First-principles data

crystal; space group; method; remark; highest zone-center phonon frequency [cm-1]; observed
SrNp2F12; I4/mcm; r2SCAN meta-GGA; without LO-TO splitting; 593; -
Na3MoO3F3; No. 146; r2SCAN meta-GGA; without LO-TO splitting; 919; -
Ba3SeF3; R-3; r²SCAN+rVV10; without LO-TO splitting; 239; -
ZnMoN2; P63mc; r2SCAN meta-GGA; without LO-TO splitting; 870; -
Ba2TaAs3; Cmcm; r²SCAN+rVV10; without LO-TO splitting; 256; -
cesium silver bismuth chloride double perovskite; -; r²SCAN+rVV10; without LO-TO splitting; 286; highest zone-centre phonon 282 cm⁻¹ (powder, Raman)
GeRuSe; No. 31; r2SCAN meta-GGA; without LO-TO splitting; 291; -
PdAu2F6; P-1; r²SCAN+rVV10; without LO-TO splitting; 588; -
Ca5GeSe6; No. 12; r²SCAN+rVV10; without LO-TO splitting; 250; -
Sr2CoReO6; No. 148; r²SCAN+U; without LO-TO splitting; 807; -
Sr6Bi3O2; I4/mmm; r²SCAN+rVV10; without LO-TO splitting; 327; -
Zn2SnSe4; No. 121; r²SCAN+rVV10; without LO-TO splitting; 236; -
InWO4; No. 65; r²SCAN+U; without LO-TO splitting; 824; -
SrCaZnP2; No. 36; r2SCAN meta-GGA; without LO-TO splitting; 310; -
Rb3PdH5; P4/mbm; r2SCAN meta-GGA; without LO-TO splitting; 1894; -
LaMgSi2; No. 141; r2SCAN meta-GGA; without LO-TO splitting; 449; -